| Formula | Space group | System | Method | Remark | Result | lab value |
|---|---|---|---|---|---|---|
| Hf7NbRh2Zn2 | P4mm, No. 99 | middle dopant pair | DFT-PBEsol | - | density of states within about 0.4 eV of the Fermi level 0.660 states/eV per atom | - |
| wurtzite AlAs | P63mc | (11-20) surface, 18.0 Å film | PET-OMAD-S (machine-learned potential) | - | surface energy 0.72 J/m² | - |
| Ni14GaAl | P4/mmm, No. 123 | V_Ni⁰ (site 4 of 5), supercell size: 32 atoms | DFT-r2SCAN | - | mean outward shift of the defect site's first shell of neighbours -0.028 Å; largest shift of a host atom 0.033 Å | - |
| rhombohedral Al4C3 | - | - | HLE17 | - | calculated widest gap near the Fermi level 2.001 eV; calculated gap between filled and empty levels 2.001 eV | band gap 2.3 eV (single crystal, optical absorption) |
| BaLa2Se3 | P-3m1 | (10-10) surface, 15.0 Å film | HSE12 | doubtful: it includes the strain energy of another functional's geometry | surface energy 1.06 J/m² | - |
| La8Ir3Te4Se | R-3m | neutral La interstitial, 32-atom cell | DFT-r2SCAN | - | density of states within about 0.4 eV of the Fermi level 0.693 states/eV per atom | - |
| K4AgAu3Zr2S8 | C2 | - | DFT-r2SCAN | doubtful | hole mass (harmonic mean over directions) 0.703 m_e | - |
| MgZn2WO6 | R3 | neutral W vacancy, 40-atom cell | r²SCAN+D3(BJ)-ATM | - | net spin moment of the cell 6 μB; largest spin moment on one atom 0.796 μB | - |
| SnSSe | - | neutral S-on-Se antisite in a sheet, 24-atom cell, from the pure elements | DFT-PBEsol | - | defect formation energy -0.16 eV | - |
| In3Ga2Al2P7 | R3m, No. 160 | V_Ga⁰ (site 1 of 2), supercell size: 42 atoms | vdW-DF2 | doubtful: the moment doesn't fit the electron count, so bands are partly filled on this k-mesh | calculated gap between filled and empty levels 0.000 eV | - |
| Rh5PtAl6 | Cmmm, No. 65 | V_Al⁰ (next to 6 Al, 2 Pt and 6 Rh), supercell size: 36 atoms | DFT-r2SCAN | - | mean outward shift of the defect site's first shell of neighbours -0.014 Å; largest shift of a host atom 0.070 Å | - |
| Ta4IrCo | P4/mcc, No. 124 | - | DFT-r2SCAN | - | density of states within about 0.4 eV of the Fermi level 0.820 states/eV per atom | - |
| TiPt2S2Se4 | P-3m1, No. 164 | - | HSE06+D3(BJ) | - | density of states within about 0.4 eV of the Fermi level 0.195 states/eV per atom | - |
| MgO8Cl2 | P21/c, No. 14 | Se_Cl, substituted fraction x = 1/8 | r²SCAN+D3(BJ)-ATM | doubtful: the cell isn't fully relaxed | net spin moment of the cell 1 μB; largest spin moment on one atom 0.642 μB | - |
| W3Ru | Pm-3n, No. 223 | Nb_W, substituted fraction x = 1/24 | DFT-r2SCAN | - | lattice constant a 4.986 Å; mean distance from the doped site to its 14 nearest neighbours 2.908 Å; change in volume per atom 0.348 % | - |
| Cd4HgS2Se3(11-20) surface | R3m, No. 160 | t_film = 8.5 Å | TASK | - | electron affinity 3.75 eV | - |